DFT results

| formula | symmetry | case | method | V/N [Å^3/atom] | experimental value |
|---|---|---|---|---|---|
| hexagonal Sn2Ni3Au3 | P-6m2, no. 187 | - | DFT (PBEsol) | 15.8 | - |
| trigonal ordered GaTe0.5Se0.5 | P3m1, no. 156 | - | rev-vdW-DF2 | 27.7 | - |
| rhombohedral W2Sr3O9 | R-3c, no. 167 | - | DFT (LDA) | 12.6 | - |
| hexagonal ordered Hf0.5Zr0.5 | P-6m2, no. 187 | under 3 GPa pressure | PET-OMat-S (machine-learned potential) | 22.2 | - |
| monoclinic SnRu3Nb3GeSi2 | Pm, no. 6 | - | rev-vdW-DF2 | 17.2 | - |
| cubic Cr7LiO12 | Im-3, no. 204 | - | PBE+U | 10.2 | - |
| Td-IrTaTe4 | - | under biaxial strain of -1% in the (001) plane | MACE-MPA-0+D3(BJ) (machine-learned potential) | 25.5 | - |
| hexagonal Ga2Th | P6/mmm, no. 191 | under biaxial strain of -1.5% in the (0001) plane | DFT (r2SCAN) | 21.8 | unstrained Ga2Th (P6/mmm): volume = 22.17 Å³/atom (diffraction) |
| trigonal Zn3CdMg2Se6 | P3m1, no. 156 | - | MACE-MPA-0 (machine-learned potential) | 25.9 | - |
| Cs3ClBr2 | P-6m2 | - | PET-MAD-S 1.6 (machine-learned potential) | 46.4 | - |
| monoclinic Na2CO3 | C2/m, no. 12 | under biaxial strain of +1.5% in the (001) plane | DFT (r2SCAN) | 11.4 | unstrained Na2CO3 (C2/m): volume = 11.56 Å³/atom (295 K, diffraction) |
| tetragonal TiBaO3 | - | [100] axis strained uniaxially by +2% | DFT (PBEsol) | 12.7 | unstrained TiBaO3 (P4mm): volume = 12.86 Å³/atom (diffraction) |
| rhombohedral ordered Sn0.2Ge0.4Si0.4 | R3m, no. 160 | under 1 GPa pressure | DFT (PBEsol) | 23.7 | - |
| cubic WNaO3 | Pm-3m, no. 221 | - | PET-MAD-S 1.6 (machine-learned potential) | 11.7 | volume = 11.50 Å³/atom (diffraction) |
| rhombohedral AuPd | R-3m, no. 166 | [1-100] axis strained uniaxially by -1.2% | EAM (force field) | 15.8 | - |
| orthorhombic ordered InP0.75As0.25 | Amm2, no. 38 | [001] axis strained uniaxially by +2% | GFN1-xTB (tight binding) | 27.0 | - |
| orthorhombic WGeSi | Cmmm, no. 65 | under biaxial strain of -2.4% in the (001) plane | DFT (PBE) | 14.0 | - |
| monoclinic Sb4As3I3 | C2/m, no. 12 | under biaxial strain of -1% in the (001) plane | DFT (LDA) | 29.1 | - |
| rhombohedral NaClF2 | R-3m, no. 166 | - | PET-MAD-S 1.6 (machine-learned potential) | 15.9 | - |
| La5YO9 | P3m1 | -1.5% biaxial strain in the (11-20) plane | MACE-MPA-0 (machine-learned potential) | 15.9 | - |
| cubic NiSi2 | Fm-3m, no. 225 | - | DFT (r2SCAN) | 13.0 | volume = 13.17 Å³/atom (diffraction) |
| Cs2TlNiF6 | Fm-3m | - | PET-OMat-S (machine-learned potential) | 18.3 | - |
| monoclinic BiSbNb2Cl16 | C2, no. 5 | [010] axis strained uniaxially by +3% | PBE+D3(BJ) | 29.0 | - |
| tetragonal TaSbO5 | I4mm, no. 107 | - | DFT (PBEsol) | 18.5 | - |
| monoclinic AlLuO3 | C2/m, no. 12 | - | MACE-MPA-0 (machine-learned potential) | 11.4 | - |
| cubic Os2RbSe6 | Fd-3m, no. 227 | - | r²SCAN+rVV10 | 27.1 | - |
| hexagonal Ga2Zn4O7 | P63/mmc, no. 194 | [11-20] axis strained uniaxially by +0.75% | MACE-MPA-0 (machine-learned potential) | 11.8 | - |
| gamma′-AlPt3 | - | - | DFT (PBE) | 15.0 | - |
| monoclinic MoWHf2N4 | C2/m, no. 12 | under 3 GPa pressure | PET-OMAD-S (machine-learned potential) | 10.6 | - |
| trigonal Cd4Zn2Se3Te3 | P3m1, no. 156 | - | DFT (PBEsol) | 29.1 | - |
| hexagonal Ag3Li | P63/mmc, no. 194 | under biaxial strain of +1% in the (0001) plane | DFT (PBEsol) | 16.2 | - |
| tetragonal ordered Sc0.6In0.4N | I4/mmm, no. 139 | under biaxial strain of +1.5% in the (001) plane | RPBE | 12.7 | - |